Calculated properties

PBE gives ZrCuSi$_2$(100) [P4/nmm, No. 129] (slab thickness = 3.7 Å) a work function φ of 4.61 eV.
PBE+D3(BJ) gives a 2D sheet of ordered PtS$_{0.5}$Se$_{1.5}$ [P2/m, No. 10] (2L) a work function φ of 4.64 eV.
LDA predicts that rutile VO$_2$(100) [P4$_2$/mnm, No. 136] (slab thickness = 9.2 Å) has a work function φ of 6.03 eV. Experimentally, VO2 (P21/c) has a work function of 4.81 eV.
PBE+D3(BJ) predicts that a sheet of TiS2 [P-3m1] (2 layers) has a work function φ of 5.80 eV.
LDA gives the (100) surface of PtRu2GaAl2 [Cmmm] (4.2 Å film) a work function φ of 4.93 eV.
r2SCAN gives TaNb$_2$N$_3$(11$\bar{2}$0) [P$\bar{6}$m2, No. 187] (slab thickness = 4.4 Å) a work function φ of 4.06 eV.
PBE gives a Sn-for-Sb substitution (Sn$_{Sb}$) (next to 1 S) in a sheet of ordered Sb$_2$S$_{1.5}$Te$_{1.5}$ (1 in every 8 substituted) (remark: doubtful) a work function φ of 5.64 eV.
PBE gives the (010) surface of BaSr [Cmmm] (16.8 Å film) a work function φ of 2.57 eV.
PBE gives ordered Ta$_{0.5}$Nb$_{0.5}$As$_{0.5}$P$_{0.5}$(010) [Imm2, No. 44] (slab thickness = 5.1 Å) a work function φ of 4.43 eV.
PBEsol gives NbMoN$_2$(11$\bar{2}$0) [P$\bar{6}$m2, No. 187] (slab thickness = 7.2 Å) a work function φ of 4.29 eV.
PBEsol predicts that MnP-type PdSi(001) (slab thickness = 12.2 Å) has a work function φ of 4.62 eV.
PBEsol predicts that NbCd$_3$(111) [Pm$\bar{3}$m, No. 221] (slab thickness = 7.3 Å) has a work function φ of 4.18 eV.
PBE gives a slab cut parallel to the (110) plane of TiNiGe$_2$ (approximately 10 Å thick, indexed in the ordered unit cell, with Pt on the outermost Ni sites) a work function φ of 4.52 eV.
PBEsol predicts that a (111) film of Ag3Zn (about 9 Å thick, with Sn for the outermost Ag) has a work function φ of 3.74 eV.
AM05 gives the (010) surface of Ba2GeSi [Amm2] (7.5 Å film) a work function φ of 1.95 eV.
PBEsol predicts that a 2D sheet of W$_2$MoReS$_8$ has a work function φ of 4.06 eV.
PBEsol gives TiPtSi$_2$(010) [Pmn2$_1$, No. 31] (slab thickness = 5.5 Å) a work function φ of 4.15 eV.
PBEsol predicts that the (001) surface of Co [Fd-3m] (4.3 Å film) has a work function φ of 3.28 eV. When Co (P63/mmc) is measured, the work function is 5 eV (UPS).
PBEsol predicts that a slab cut parallel to the (001) plane of SnBi (thickness ~10 Å, Ga replacing the outermost Sn atoms) has a work function φ of 4.22 eV.
PBE predicts that AlB2-type VB$_2$(11$\bar{2}$0) [P6/mmm, No. 191] (slab thickness = 6.0 Å) has a work function φ of 5.31 eV. When VB2 (P6/mmm) is measured, the work function is 3.88 eV (probably effective work function, thermionic emission).
PBE gives the (11-20) surface of PtHg2GaPb2 [R-3m] (4.7 Å film) a work function φ of 3.81 eV.
LDA predicts that a 2D sheet of 3R graphite (C) (2L) (remark: doubtful) has a work function φ of 4.52 eV. In the lab, C (graphene monolayer, P63/mmc) shows a work function of 4.47 eV (monolayer, UPS).
PBEsol gives omega-Ti(0001) (slab thickness = 6.5 Å) a work function φ of 3.41 eV. In the lab, Ti (P63/mmc) shows a work function of 4.45 eV ((0001) face).
r2SCAN predicts that Fe$_2$Ni$_3$(100) [C2/m, No. 12] (slab thickness = 3.5 Å) has a work function φ of 4.60 eV.
RPBE gives NbC(0001) [P6$_3$/mmc, No. 194] (slab thickness = 8.9 Å) a work function φ of 3.38 eV. Measurements on NbC (Fm-3m) find a work function of 3.8 eV.
PBE gives CrGeTe$_2$(100) [Pnnm, No. 58] (slab thickness = 6.8 Å) (remark: doubtful) a work function φ of 4.22 eV.
LDA predicts that ZrTaC$_2$(11$\bar{2}$0) [R$\bar{3}$m, No. 166] (slab thickness = 4.8 Å) has a work function φ of 3.71 eV.
PBEsol gives PdAsSe(110) [P2$_1$3, No. 198] (slab thickness = 12.9 Å) a work function φ of 5.06 eV.
RPBE predicts that the (100) surface of Au [I4/mmm] (11.9 Å film) has a work function φ of 4.75 eV. When Au (fcc, Fm-3m) is measured, the work function is 5.29 eV ((100) face, UPS).
PBEsol predicts that the (11-20) surface of Ta2GaC MAX phase [P63/mmc] (4.6 Å film) has a work function φ of 3.90 eV.
r2SCAN gives LiBi(110) [P4/mmm, No. 123] (slab thickness = 9.4 Å) a work function φ of 3.72 eV.
rev-vdW-DF2 gives the (11-20) surface of δ-WN [P-6m2] (5.7 Å film) a work function φ of 4.72 eV. Experiment gives WN (phase not stated) a work function of 5 eV.